First-principles data

According to DFT-r2SCAN, TaTi₆Ho₉O₂₈ (space group P1) has an enthalpy of formation of -3.68 eV atom⁻¹.
According to DFT-HSE06, charge-disproportionated FeCaO₃ has a maximum local moment m_max of 3.84 Bohr magnetons and a magnetic polarization J of 0.00 T. In the lab, it shows an ordered moment of 3.5 μB (for Fe, the larger of two sites' moments, by neutron diffraction).
At the r2SCAN+U level, MoLiO₂ (space group R3̄m) shows an enthalpy of formation of -2.06 eV atom⁻¹.
According to DFT-r2SCAN, ReAlBi₂O₈ (space group Pm) has a mass density of 6.44 g/cm^3, a formation energy with respect to competing phases of 52 meV per atom and a cohesive energy of 5.08 eV atom⁻¹.
At the PBEsol, for the best-conducting or the mean polarisation level, PtMgGe (space group Pnma) (wavelength: 633, thickness: 10) (remark: above a zero of ε1 at 3.03 eV that is too damped to count) shows a lowest plasmon energy for the most conductive or the average polarisation of 15.92 eV.
At the linear response in r2SCAN level, AgHf₂ (space group I4/mmm) shows an electron-phonon mass enhancement parameter λ of 0.20.
At the G₀W₀@r2SCAN (with r2SCAN's spin-orbit coupling added) level, Mg3InSb3 (space group C2221) shows a theoretical smallest direct gap from G0W0 with spin-orbit coupling of 0.99 eV and a theoretical offset of the smallest direct gap above the band gap in G0W0 with SOC of 0.00 eV.
According to DFT-HSE06, FeGaTe2 (space group C2/m) has a theoretical energy band gap of 0.71 eV.
At the DFT-r2SCAN level, KNi4As2 (space group R-3m) shows an average volume per atom of 16.4 Å³ per atom.
According to phonons alone in r2SCAN, at 300 K, MgLaSiB₃ (space group I4/mmm) has an electron λ_mfp (300 K, r2SCAN) of 22.0 nm.
At the DFT-r2SCAN level, YbLa₃ (space group I4/mmm) shows an average volume per atom of 36.8 Å³ per atom.
At the DFT-r2SCAN level, Zn₅CdSr₃O₉ (space group Cc) shows an enthalpy of formation of -2.01 eV atom⁻¹.
At the DFT-HSE06 level, Hf₂LiN₃ (space group Cmcm) shows a theoretical energy band gap of 1.56 eV.
At the DFT-PBEsol level, RuThSi₂ (space group Cmcm) shows an average volume per atom of 18.3 Å³ per atom.
At the r2SCAN+rVV10 level, NiTl₂SiS₄ (space group I4/mcm) shows a net spin moment of 0.00 μ_B/atom.
At the DFT-r2SCAN level, rhombohedral TiBaO₃ (temperature: 600) shows a maximum directional lattice thermal conductivity at 600 K from the Boltzmann transport equation with r2SCAN of 3.75 W/mK, a lowest directional κL at 600 K (r2SCAN, phonon BTE) of 3.68 W/mK, a r2SCAN Boltzmann-transport lattice thermal conductivity anisotropy (highest/lowest direction) at 600 K of 1.02, an average LTC at 600 K excluding isotope scattering, from r2SCAN Boltzmann transport calculations of 3.74 W/mK, a r2SCAN Boltzmann-equation mean phonon linewidth relative to frequency at 600 K of 5.7 % and a relative coherence contribution to the lattice thermal conductivity at 600 K (BTE, r2SCAN) of 15 %.
According to DFT-r2SCAN, TiTlSbO₆ (space group P312) has an optical permittivity ε_opt of 5.48, a lowest optical phonon frequency ω_opt(Γ) of 86 cm^-1, a frequency of the highest optical mode at the Γ point (LO–TO splitting included) of 706 cm^-1 and an average polar-mode frequency ⟨ω⟩ of 141 cm^-1.
At the rev-vdW-DF2 level, CdHSI (space group Pmn2₁) shows a mass density of 4.76 g/cm^3 and a formation energy with respect to competing phases of 12 meV per atom.
According to r2SCAN+rVV10, NaTl2F3 (space group R3m) has a mass density of 6.35 g/cm^3, a formation energy with respect to competing phases of 116 meV per atom and a cohesive energy of 3.54 eV atom⁻¹.
According to DFT-r2SCAN, Be₂Li₃I₇ (space group C2/m) has a pressure coefficient of the mean refractive index of 148.00 10⁻³ per GPa, a maximum acousto-optic figure of merit M2 for longitudinal waves of 342.36 10⁻¹⁵ s³/kg and a maximum n⁷p²/(ρv) for Brillouin scattering of 961.2 10⁻⁹ m² s/kg.
At the PBE0 level, Y2O3 (space group R-3c) shows an Eg (PBE0) of 6.77 eV. In experiments on Y2O3 (Ia-3), the band gap is 5.6 eV (approximate).
According to DFT-r2SCAN, SbI₃ (space group C2/m) has a net spin moment of 0.00 μ_B/atom.
According to DFT-r2SCAN, NiBa₂LiN₂ (space group Pmmm) has an enthalpy of formation of -0.52 eV atom⁻¹.
According to r2SCAN+rVV10, NaBi2 (space group P4/mmm) has an enthalpy of formation of -0.18 eV atom⁻¹.
At the DFT-HSE06 level, Bi₂O₂CN₂ (space group Cmce) shows a theoretical direct gap Eg^dir of 2.68 eV.
At the DFT-PBEsol level, AlTi₄SiC₂ (space group P6̄m2) shows a net spin moment of 0.00 μ_B/atom.
According to DFT-PBEsol, SrCuGe3 (space group I4mm) has a square-wire resistivity ρ (w = 8 nm, T = 300 K) of 23.6 uOhm cm.
At the r2SCAN+rVV10 level, MgFr₂H₄ (space group C2/m) shows a mass density of 4.70 g/cm^3 and a formation energy with respect to competing phases of 32 meV per atom.
According to DFT-r2SCAN, Cu₂BaLi₃Si₂ (space group R3̄m) has an enthalpy of formation of -0.29 eV atom⁻¹.
According to r2SCAN+rVV10, (H3O)UVO6 (space group P21/c) (remark: without LO-TO splitting) has a highest optical phonon frequency at Γ of 3335 cm^-1.
According to strained cells' levels (r2SCAN, without spin-orbit coupling), vacancy-ordered layered perovskite Bi₂Cs₃Br₉ (temperature: 300, bands: hse06, carriers: holes, doping: 19) has a DP constant for holes of 1.5 eV.
According to a learned potential, which relaxed it where DFT didn't, Al₃CaC₃ (space group R3m) has an average atomic volume at the MLIP-relaxed geometry of 12.66 Å³ per atom, a formation energy from geometry optimization with a machine learning interatomic potential alone of -0.131 eV atom⁻¹ and an energy relative to competing phases after MLIP-only relaxation of 208 meV per atom.